When tetragonal MnFePtCo in #99 is calculated with MACE-MPA-0 (machine-learned potential), the c44 is 117.0 GPa.
We ran TPSS on monoclinic TaVO5 in #11 and found that its calculated direct band gap is 1.826 eV.
When a freestanding sheet of MoTe2 is calculated with hybrid DFT (HSE06), the calculated bandgap is 1.6 eV.
When rhombohedral Ga2NP in #160 (under an applied pressure of 6 GPa) is calculated with BLYP, the D(E) averaged from about 0.2 eV below to about 0.2 eV above EF is 0.073 states/eV per atom.
When trigonal Ga2AlN3 in #156 (-1% equibiaxial strain in (11-20)) is calculated with HSE06@PBE, the calculated bandgap is 3.9 eV. In experiments on Ga2AlN3 (alloy, P63mc), the band gap is 4.09 eV (film, photoluminescence peak).
We ran rev-vdW-DF2 on hexagonal WPF in #187 and found that its V/N is 15 Å³ per atom.
When spinel ZnAl2Se4 is calculated with DFT-PBE, the Hill-averaged Poisson ratio is 0.281, the vL (polycrystal) is 4.886 km/s, the isotropic aggregate VS is 2.695 km/s and the θD from elastic constants is 319.9 K.
We ran GW (G0W0 from PBE) on orthorhombic GeSiO4 in #65 and found that its calculated direct band gap is 4.937 eV.
We ran PBE+D3(BJ) on SnPtS2Se2 in P-3m1 and found that its heat of formation is -0.4 eV atom⁻¹.
We ran DFT-PBE on α-Fe and found that its DOS at the Fermi level is 1.029 states/eV per atom, its average Fermi velocity is 3.834 10⁵ m/s, its spin polarization ratio near the Fermi energy is 47.32 % and its maximum local spin moment is 2.289 μB. Experiment gives it an ordered moment of 2.2 μB (for Fe, neutron scattering).
We ran PBE+D3(BJ) on trigonal SnMoSe4 in #164 and found that its D(E) averaged from about 0.4 eV below to about 0.4 eV above EF is 0.281 states/eV per atom.
We ran MACE-MPA-0 (machine-learned potential) on rhombohedral GaAlO3 in #148 (-2% strain applied along the [11-20] axis) and found that its V/N is 9 Å³ per atom.
We ran DFT (LDA) on orthorhombic WMo3S8 in #25 and found that its calculated direct band gap is 1.372 eV.
When Pb2SeTe in P4/mmm is calculated with DFT (r2SCAN), the calculated direct band gap is 0.430 eV. When PbSe0.5Te0.5 (alloy, Fm-3m) is measured, the band gap is 0.3 eV (300 K, optical gap).
We ran DFT-PBE on zinc-blende GaP in #216 and found that its Hill-averaged Poisson ratio is 0.224, its Vickers hardness (empirical model) is 7.593 GPa, its vL (polycrystal) is 6.002 km/s, its isotropic aggregate VS is 3.581 km/s and its θD from elastic constants is 425.6 K. As measured, it has a Poisson's ratio of 0.244 (isotropic average of measured elastic constants), a Knoop hardness of 950 kgf/mm² (25 g load, orientation-dependent), a longitudinal speed of sound of 6.33 km/s, a transverse speed of sound of 3.75 km/s and a Debye temperature of 456 K (zincblende).
When tetragonal BaSrTa2O6 in #123 is calculated with MACE-MPA-0 (machine-learned potential), the c44 is 51.79 GPa, the Hill-averaged Poisson ratio is 0.317, the vL (polycrystal) is 5.682 km/s, the isotropic aggregate VS is 2.941 km/s and the θD from elastic constants is 409.2 K.
When cubic Li3Ag in #225 is calculated with DFT-PBE, the c44 is 20.20 GPa and the Hill-averaged Poisson ratio is 0.363.
When rutile TiO2 in #136 is calculated with GFN1-xTB (tight binding), the lowest optical phonon frequency at Γ (imaginary shown as negative) is -175.0 cm⁻¹.
When orthorhombic PtTi2 in #71 is calculated with DFT-PBEsol, the V/N is 16 Å³ per atom.
When PbSi5N8 in R-3m is calculated with DFT-PBEsol, the directionally averaged hole effective mass (harmonic mean) is 0.942 m_0, the Voigt–Reuss–Hill shear modulus is 188.3 GPa, the Young's modulus (Voigt–Reuss–Hill average) is 452.1 GPa, the c11 is 534.2 GPa and the c12 is 133.2 GPa.
When Y2Si2O7 in P21/m (+1% uniaxial strain along [100]) is calculated with DFT-PBEsol, the directionally averaged hole effective mass (harmonic mean) is 4.209 m_0, the total energy per atom referenced to zero strain is 0.397 meV/atom and the uniaxial stress (tension positive) is 1.087 GPa.
When β-Ga2Se3 in Cc (-0.5% biaxial strain in the (100) plane) is calculated with HSE06@PBE, the calculated direct band gap is 1.809 eV. When unstrained Ga2Se3 (β, Cc) is measured, the band gap is 1.98 eV (300 K, electrical).
We ran DFT-PBEsol on SnGeSi4 in Cm (+0.8% uniaxial strain along [100]) and found that its calculated bandgap is 0.0 eV.
We ran DFT-PBEsol on LaCo3B4O12 in R32 (+3% biaxial strain in the (0001) plane) and found that its cell parameter a is 9.623 Å, its cell length c is 7.080 Å, its mass density is 4.833 g/cc, its average distance from each atom to its closest neighbor is 1.518 Å, its d_min(B–first shell) is 1.373 Å and its maximum first-shell bond length around boron is 1.423 Å.